First-principles data

At the PET-OMAD-S (machine-learned potential) level, Ru3Pt in #221 shows a volume of 13.7 Å³/atom.
According to MACE-MPA-0 (machine-learned potential), CoMoS2Se2 in Cm (remark: doubtful: it includes the strain energy of another functional's geometry) has a formation energy of -0.44 eV/atom.
According to PBE, the point defect Hf_Ta in TaNbCo4 in #216 (1-in-4 replacement) has a density of states within about 0.4 eV of the Fermi level of 1.432 states/eV per atom, a net spin moment of the cell of 4.39 μB and a largest spin moment on one atom of 0.302 μB.
At the LDA level, a sheet of YBiSSe2 in R3m (2 layers) (remark: doubtful) shows an ionization potential of 4.62 eV.
At the MACE-MPA-0+D3(BJ) (machine-learned potential) level, a neutral Ti vacancy in a sheet of TiS2 (48-atom cell, Ti-rich) shows a formation energy of 6.56 eV.
According to PBE, In2GaAlAsN3 in #6 has a density of 5.699 g/cm³, a mean distance to the nearest neighbour of 2.059 Å, a lattice constant a of 5.815 Å, a lattice constant b of 3.536 Å, a lattice constant c of 6.285 Å and a β of the conventional cell of 91.47 °.
According to LDA, a (100) slab of Ge5Si in #119 (hydrogen-terminated film, 8.1 Å thick) (remark: doubtful: it includes the strain energy of another functional's geometry) has a surface energy relative to the bulk and H2 molecules of 0.262 J/m².
At the RPBE level, a (100) slab of Li2LuCl5 in #87 (film thickness 4.0 Å) (remark: doubtful: it includes the strain energy of another functional's geometry) shows a surface energy of 0.40 J/m2.
According to rigid-ion Morse (force field), alpha-quartz GeO2 in P3221 has a volume of 16.6 Å³/atom. In experiments on GeO2 (P3221), the volume is 13.54 Å³/atom (298 K, diffraction).
At the WC level, an ultrathin sheet of Mo3Se5S (remark: doubtful) shows an ionization potential of 5.60 eV.
According to MACE-MPA-0 (machine-learned potential), a (11-20) slab of MnTiSb2 in #164 (film thickness 4.0 Å) has a surface energy of 0.73 J/m2.
According to PBE0, the point defect Ge_As in zircon-type LuAsO4 (1-in-8 replacement) has a calculated widest gap near the Fermi level of 5.059 eV, a calculated gap between filled and empty levels of 1.260 eV, a net spin moment of the cell of 1 μB and a largest spin moment on one atom of 0.199 μB.
At the HSE06 level, a (11-20) slab of hexagonal-diamond Ge (hydrogen-terminated film, 10.0 Å thick) shows a calculated band gap of 1.72 eV.
According to PBEsol, MgCd2TeS2 in #9 (remark: doubtful: it relaxed to a cell whose proportions differ from the given one's by over 8%) has a hole mass (harmonic mean over directions) of 0.729 m_e and an energy of mixing from MgCd2S3 and MgCd2Te3 in the Imm2 structure of 13.09 meV/atom.
According to PBEsol, Zn substituting for In (site 2 of 2) in Zr3Ag3In2 in Pmm2 (1 in 8) has a substitution energy of 0.39 eV.
At the WC level, the neutral point defect V_Rh in RhPt2 in #164 (+1.5% equibiaxial strain in (0001) ∥ cubic {111}, supercell size: 27 atoms) shows a density of states within about 0.4 eV of the Fermi level of 1.646 states/eV per atom.